B3N2P (Imm2), (100) surface, 8.3 Å film by rSCAN => VBM depth below vacuum 6.21 eV
Al5InN6 (P31m), (10-10) surface, 4.8 Å film by r²SCAN => VBM depth below vacuum 5.81 eV
SnO2 (P63mc, hexagonal), nanosheet, thickness of 2 layers by HSE06@PBE (remark: doubtful) => VBM depth below vacuum 9.60 eV; vs expt.: SnO2 (rutile, P42/mnm): ionisation energy = 8.5 eV
scheelite-type NaO4I (I41/a, tetragonal), (001) surface, 8.5 Å thin film by LDA => VBM depth below vacuum 8.51 eV
ZrTiO4 (Pmn21), (100) surface, 3.9 Å film by PBE => VBM depth below vacuum 7.55 eV
LuTaO4 (P2/c, monoclinic), (001) surface, 7.9 Å thin film by PBE => VBM depth below vacuum 6.31 eV
rutile GeO2 (P42/mnm), (100) surface, 8.9 Å film by PBEsol => VBM depth below vacuum 8.40 eV
wurtzite AlN (P63mc), (10-10) surface, 5.4 Å film by LDA => VBM depth below vacuum 5.98 eV; vs expt.: AlN (P63mc): ionisation energy = 9.5 eV (air-exposed epitaxial film, unchanged after sputter and anneal, synchrotron ARUPS)
BiSbSe2Te (P2/m, monoclinic), nanosheet, thickness of 2 layers by PBEsol+D3(BJ) => VBM depth below vacuum 5.32 eV
ordered Ga0.5Al0.5N (P3m1, trigonal), (11-20) surface, 9.4 Å thin film by PBEsol => VBM depth below vacuum 5.87 eV
NaCl-type NaI, (110) surface, 9.1 Å thin film by PBE => VBM depth below vacuum 5.77 eV; vs expt.: NaI (Fm-3m): ionisation energy = 7.3 eV (photoemission threshold)
ordered InP0.4As0.2Sb0.4 (R3m, rhombohedral), (11-20) surface, 8.7 Å thin film by HSEsol => VBM depth below vacuum 5.24 eV
AlBN2 (P3m1, trigonal), (11-20) surface, 5.7 Å thin film by PW91 => VBM depth below vacuum 5.11 eV
Li2PdO2 (Immm, orthorhombic), (010) surface, 5.7 Å thin film by HSE06@PBE => VBM depth below vacuum 5.43 eV
WMo2S6 (Cm, monoclinic), nanosheet, thickness of 2 layers by PBE+D3(BJ) (remark: doubtful) => VBM depth below vacuum 5.36 eV
Cu2O (Pn-3m), (111) surface, 7.3 Å film by PBEsol+U => VBM depth below vacuum 5.35 eV; vs expt.: ionisation energy = 5.78 eV ((111) face, 90 K, 6 eV laser photoemission)